Calculated properties

Within r2SCAN, HfVO4 (P21/c, No. 14) (remark: doubtful: it includes the strain energy of another functional's geometry) is found to have a heat of formation of -3.11 eV/atom.
MgZn2Cd2O5 (Cm, No. 8) was studied in PBE+D3 (remark: doubtful: it includes the strain energy of another functional's geometry), where its heat of formation equals -1.48 eV/atom.
ZrSiO4 (zirconium(IV) silicate) (P2, No. 3) was studied in MACE-MPA-0 (machine-learned potential), where its heat of formation equals -3.09 eV/atom. Experimentally, ZrSiO4 (I41/amd) has a formation enthalpy of -2035 kJ/mol (powder, 298 K, oxide melt solution calorimetry).
A 2D sheet of PbHfNP (R3m, No. 160) (1 monolayer) was studied in PBE+D3(BJ), where its heat of formation equals -0.51 eV/atom.
Zn3Se2S (Imm2, No. 44) was studied in BLYP, where its heat of formation equals -0.83 eV/atom.
Within PET-MAD-S 1.6+D3(BJ) (machine-learned potential), ZrSn3Se3S5 (P1) is found to have a heat of formation of -0.81 eV/atom.
CsPbICl2 (P4/mmm) was studied in PBE+D3(BJ), where its heat of formation equals -1.50 eV/atom.
Within vdW-DF-cx, a 2D sheet of In3Se2S (Cm, No. 8) (1 monolayer) (remark: doubtful: it includes the strain energy of another functional's geometry) is found to have a heat of formation of -0.44 eV/atom.
Si6GeC3Sn2 (Cm) was studied in PBE, where its heat of formation equals 0.36 eV/atom.
Al3Co (Pm-3m, No. 221) was studied in LDA, where its heat of formation equals -0.25 eV/atom. Measurements on Al3Co (phase not stated) find a formation enthalpy of -36.4 kcal/mol (298 K).
CeTe3 (cerium tritelluride) (Cmcm, No. 63) was studied in PET-OMat-S (machine-learned potential) (remark: doubtful: it includes the strain energy of another functional's geometry), where its heat of formation equals -0.96 eV/atom.
Within rev-vdW-DF2, WMo2S3Se3 (Cm) (remark: doubtful: it includes the strain energy of another functional's geometry) is found to have a heat of formation of -0.82 eV/atom.